Calculated properties

[rev-vdW-DF2] Zn2MoO4(SeO3) (P21, #4): energy of formation = -1.57 eV/atom
[PBE+D3] BiSbTeSe2 (R3m, #160): energy of formation = -0.30 eV/atom
[DFT-LDA] ZrIrSn (P-62c): energy of formation = -0.79 eV/atom
[r²SCAN+rVV10, corrected for spin-orbit coupling] B2 ScIr (Pm-3m, #221): energy of formation = -1.09 eV/atom; vs expt.: formation enthalpy -180 kJ/mol (give or take 0.031, by direct synthesis calorimetry)
[BLYP] Pb7Bi4Se13 (C2/m, #12) (remark: it relaxed far from the starting structure): energy of formation = -0.49 eV/atom
[PBE+D3] stibiocolumbite (NbSbO4): energy of formation = -2.13 eV/atom
[DFT (PBEsol)] UB2 (P6/mmm, #191): energy of formation = -0.60 eV/atom; vs expt.: formation enthalpy -39.3 kcal/mol (298 K)
[revPBE+D3] EuSe2 (I4/mcm, #140): energy of formation = -1.45 eV/atom
[HSE06 hybrid DFT] CrOCl (Pmmn, #59): energy of formation = -1.94 eV/atom; vs expt.: formation enthalpy -139 kcal/mol, or -2.01 eV/atom
[revPBE+D3] TlPbI3 (Cmcm, #63) (remark: D3 may have made this false): energy of formation = -0.65 eV/atom
[revPBE] beta-BeI2 (remark: it relaxed far from the starting structure): energy of formation = -0.58 eV/atom; vs expt.: BeI2 (phase not stated): formation enthalpy -45.1 kcal/mol (298.15 K)
[r²SCAN, corrected for spin-orbit coupling] HgCl (I4/mmm): energy of formation = -0.70 eV/atom; vs expt.: formation enthalpy -0.6872 eV/atom (tetragonal, 298 K)
[r²SCAN0] Cr23C6 (Fm-3m): energy of formation = 0.20 eV/atom; vs expt.: formation enthalpy -87.2 kcal/mol (298 K)
[vdW-DF3-opt2] lacunar spinel GaV4Se8 (F-43m): energy of formation = -0.75 eV/atom
[OFR2] B2 NiGa (Pm-3m, #221): energy of formation = -0.35 eV/atom; vs expt.: formation enthalpy -91 kJ/mol, or -0.47 eV/atom (B2)
[HSE06, corrected for spin-orbit coupling] cubic AlSb: energy of formation = -0.29 eV/atom; vs expt.: formation enthalpy -12.44 kcal/mol (sphalerite, 298 K, extrapolated from 800 K with constant ΔCp, solid-electrolyte emf)
[HSEsol] Na2Zn3(SeO3)4 (C2/c): energy of formation = -1.28 eV/atom
[HSE06 hybrid DFT] L21 Pd2HfAl: energy of formation = -0.93 eV/atom
[PET-OMATPES (a learned potential that was trained on r²SCAN), at its own relaxed structure and not DFT's] Mg2Cu (Fddd, #70): energy of formation = -0.09 eV/atom; vs expt.: formation enthalpy -29.5 kJ/mol (orthorhombic, 298 K)
[r²SCAN+D3] marcasite-type RuSb2: energy of formation = -0.31 eV/atom; vs expt.: formation enthalpy -50.4 kJ/mol (give or take 0.016, by direct synthesis calorimetry)
[vdW-DF3-opt2] B2 LuIr (Pm-3m): energy of formation = -0.92 eV/atom; vs expt.: formation enthalpy -171 kJ/mol (298 K, high temperature calorimetry)
[RPBE] Cs2HgSn3S8 (P212121, #19) (remark: it relaxed far from the starting structure): energy of formation = -0.60 eV/atom
[r²SCAN+rVV10] Co2FeSi (Fm-3m): energy of formation = -0.43 eV/atom; vs expt.: formation enthalpy -154 kJ/mol (powder, 298 K, high-temperature direct synthesis calorimetry)
[RPBE] OsO2 (P42/mnm, #136): energy of formation = -0.71 eV/atom; vs expt.: formation enthalpy -294.6 kJ/mol (tetragonal, 298 K)
[HSE06, corrected for spin-orbit coupling] Mg2Pb (Fm-3m, #225): energy of formation = -0.17 eV/atom; vs expt.: formation enthalpy -52.7 kJ/mol (fluorite, 298 K)
[BLYP] Ba3ThSe7 (Imm2, #44): energy of formation = -1.71 eV/atom
[RPBE] calcite-type NiCO3: energy of formation = -0.98 eV/atom; vs expt.: formation enthalpy -682.2 kJ/mol (298 K)
[PBE0] CsCl-type TmAu (Pm-3m): energy of formation = -0.90 eV/atom
[MACE-MPA-0 (a learned potential that was trained on PBE), at its own relaxed structure and not DFT's] CrB (Cmcm, #63): energy of formation = -0.55 eV/atom; vs expt.: formation enthalpy -75.4 kJ/mol (orthorhombic)
[r2SCAN meta-GGA] ZrW2O8 (P213): energy of formation = -2.64 eV/atom
[DFT (PBE)] cyanospinel K2Cd(CN)4: energy of formation = -0.06 eV/atom
[optB88-vdW] A15 V3Sn: energy of formation = -0.04 eV/atom; vs expt.: formation enthalpy -66.9 kJ/mol (cubic, 298 K)